With GGA-PBEsol, we obtain for tetragonal ordered In0.2Ga0.8As (I-4, #82) a mean atomic volume of 23.7 Å^3/atom.
Calculations on trigonal WZrGeS6 (P3m1, #156) with rVV10 yield a mean atomic volume of 20.5 Å^3/atom.
With HISS, we obtain for orthorhombic ScSeO (Cmce, #64) a mean atomic volume of 15.3 Å^3/atom.
With GGA-PBEsol, we obtain for Na2BeGeSe3S (P1) (+0.75% biaxial strain in the (001) plane) a mean atomic volume of 23.1 Å^3/atom.
Calculations on ZrMo2Si6 (C222) with GGA-PBEsol yield a mean atomic volume of 14.2 Å^3/atom.
With r2SCAN meta-GGA, we obtain for MgIn3O (Pm-3m) a mean atomic volume of 22.2 Å^3/atom.
With GGA-PBEsol, we obtain for tetragonal Co2AgTa (P4/mmm, #123) a mean atomic volume of 13.5 Å^3/atom.
With SevenNet-l3i5 (machine-learned potential), we obtain for tetragonal GaCu2Mg (P4/mmm, #123) (remark: doubtful: it relaxed to a cell whose proportions differ from the given one's by over 8%) a mean atomic volume of 14.2 Å^3/atom.
With MACE-MPA-0 (machine-learned potential), we obtain for cubic Li3Bi (Fm-3m) a mean atomic volume of 19.0 Å^3/atom.
With GGA-PBEsol, we obtain for L10 CuAu (P4/mmm, #123) (+2% uniaxial strain along [110]) a mean atomic volume of 14.2 Å^3/atom. Experimentally, unstrained CuAu (P4/mmm) has a volume of 14.39 Å³/atom (diffraction).
With GGA-PBEsol, we obtain for Ag2HgZrSTe3 (Cm) a mean atomic volume of 29.8 Å^3/atom.
Calculations on orthorhombic Co2BaSb2 (Fmmm, #69) with DFT-LDA (remark: doubtful) yield a mean atomic volume of 21.5 Å^3/atom.